Formula, Space group, System, Theory, Result, experiment
trigonal GaAl₂PAs₂, P3m1, -, PBEsol, lattice parameter along the a axis 3.961 Å; cell length c 9.706 Å, -
HfTiSi2, Pmn21, -, PBEsol, lattice parameter along the a axis 3.694 Å; b lattice parameter 6.650 Å; cell length c 5.107 Å; mass per unit volume 7.480 g/cm³; average nearest-neighbor distance 2.517 Å; shortest interatomic contact 2.424 Å, -
tetragonal Li₃Ag₂, P4/mmm, -, PBEsol, lattice parameter along the a axis 3.172 Å; cell length c 15.75 Å; mass per unit volume 4.957 g/cm³; average nearest-neighbor distance 2.720 Å; shortest interatomic contact 2.694 Å, -
Li3Al2, R-3m, -, PBEsol, lattice parameter along the a axis 4.445 Å; cell length c 14.09 Å; mass per unit volume 1.546 g/cm³; average nearest-neighbor distance 2.725 Å; shortest interatomic contact 2.707 Å, "a = 4.482, c = 14.18 Å (powder X-ray diffraction)"
orthorhombic RuIrCo, Imm2, -, PBE, lattice parameter along the a axis 2.678 Å; b lattice parameter 3.695 Å; cell length c 7.894 Å; mass per unit volume 14.98 g/cm³; average nearest-neighbor distance 2.606 Å; shortest interatomic contact 2.600 Å, -
orthorhombic Zr₄CN₃, Pmmm, -, PBE, lattice parameter along the a axis 3.274 Å; b lattice parameter 4.617 Å; cell length c 6.542 Å, -
Fe, -, "film with its surfaces parallel to the (111) planes, thickness: approx. 7 Å", PBEsol, lattice parameter along the a axis 3.942 Å; average nearest-neighbor distance 2.334 Å; out-of-plane distance between the outermost atoms 6.191 Å, -
tetragonal ordered AgIn₀.₅Ga₀.₅S₂, I4̄, -, PBE, lattice parameter along the a axis 5.845 Å; cell length c 11.07 Å, -
trigonal ordered ZnS₀.₅Se₀.₅, P3m1, "Al at the Zn position (Al_Zn) (site 1 of 6), Al doping level: 16.7%", PBE, lattice parameter along the a axis 4.013 Å; cell length c 19.41 Å; mean distance between the dopant and its 4 nearest neighbours 2.464 Å; volume change per atom 3.146 %, -
rhombohedral ordered Ta₀.₅Nb₀.₅C, R3̄m, "N at the C position (N_C), 1/14 substitution", PBEsol, lattice parameter along the a axis 3.141 Å; cell length c 15.40 Å; mean distance between the dopant and its 6 nearest neighbours 2.271 Å; volume change per atom -0.207 %, -
trigonal CrNiTe₂, P3̄m1, -, PBE, lattice parameter along the a axis 4.016 Å; cell length c 5.743 Å; mass per unit volume 7.573 g/cm³; average nearest-neighbor distance 2.715 Å; shortest interatomic contact 2.703 Å, -
trigonal MoP, P3m1, "Te at the P position (Te_P), 1/18 substitution", PBE, lattice parameter along the a axis 3.268 Å; cell length c 3.212 Å; mean distance between the dopant and its 6 nearest neighbours 2.609 Å; volume change per atom 2.211 %, -